First-principles data

We ran HSE06 on cubic Ba₂FeAgO₆ (space group Fm3̄m) (remark: not the ground state) and found that its maximum spin magnetic moment on a single atom is 3.074 μB.
When MgCd2ZnSe4 (space group Pm) (at 2 GPa) is calculated with HSE06, the calculated energy gap is 2.18 eV.
We ran evGW0@PBEsol on HfO2 (space group Pmn21) (+3.38% shear strain between [100] and [010]) and found that its calculated energy gap is 5.80 eV. Measurements on unstrained HfO2 (phase not stated) find a band gap of 5.5 eV (approximate).
When orthorhombic Sr₂CuO₃ (space group Immm) (under biaxial strain of -1% in the (010) plane) is calculated with rMS-RPBEl, the density of electronic states g(E) within roughly 0.2 eV on either side of the Fermi level is 0.116 states/eV per atom, the strain energy Es is 2.015 meV per atom and the average in-plane normal stress (+ tensile, − compressive) is -1.901 GPa.
We ran LDA on trigonal BaYPd₂P₂ (space group P3̄m1) and found that its calculated energy gap is 0.00 eV.
We ran HSE06 on C49 TiSi₂ (space group Cmcm) (under biaxial strain of +2% in the (100) plane) and found that its V/N is 14.4 Å^3/atom. In experiments on unstrained TiSi2 (Fddd), the volume is 14.14 Å³/atom (diffraction).
When hexagonal InSnSb (space group P6₃mc) (uniaxial strain ∥ [0001]: -2.4%) is calculated with HSE06, the calculated energy gap is 0.00 eV.
When KBiS2 (space group R3m) (at 3 GPa) is calculated with PBEsol, the calculated smallest valence-to-conduction band gap at the same k-point is 1.634 eV. Measurements on KBiS2 (alloy, Fm-3m) at ambient pressure find a band gap of 1.23 eV (diffuse reflectance).
We ran PBE0 on tetragonal W₂SO₅ (space group P4mm) (+1.5% biaxial strain parallel to (110), zero out-of-plane strain) and found that its lowest Γ-point phonon frequency excluding acoustic modes (imaginary reported as negative) is -108.1 1/cm.
We ran PET-MAD-S 1.6 (machine-learned potential) on rhombohedral Ta₂PtAg₃ (space group R3̄m) and found that its V/N is 17.1 Å^3/atom.
We ran HSE06 on Ga8Sb7As (space group F-43m) and found that its calculated energy gap is 0.32 eV.
When tetragonal SnGeAs₂ (space group I4̄2d) is calculated with r2SCAN (remark: doubtful: it relaxed to a cell whose proportions differ from the given one's by over 8%), the density of electronic states g(E) within roughly 0.2 eV on either side of the Fermi level is 0.264 states/eV per atom, the elastic stiffness coefficient c11 is 90.36 GPa, the elastic stiffness coefficient c12 is 51.00 GPa, the elastic stiffness coefficient c13 is 34.62 GPa, the elastic stiffness coefficient c33 is 29.79 GPa and the elastic stiffness coefficient c44 is 17.91 GPa.